Calculated properties

formula & space group & method & theoretical band gap [eV] & measured \\
\hline
beta-Sr2SiO4 & - & G0W0 with spin-orbit coupling & 7.50 & - \\
CuHg2GaS4 & I-4 & HSE06 & 1.02 & - \\
ScHfSn & P4/nmm & r²SCAN & 0.00 & - \\
B1 MgO & - & DD-RSH-CAM & 8.59 & band gap 7.8 eV (direct) \\
MnFeGa & P4/mmm & r²SCAN & 0.00 & - \\
SrSn3S4 & R3m & TASK & 1.80 & - \\
KGe2N3 & Cmc21 & DD-r2SCANH with spin-orbit coupling & 3.99 & - \\
Li2GeO3 & Cmc21 & HSEsol & 5.73 & optical gap 6.0 eV \\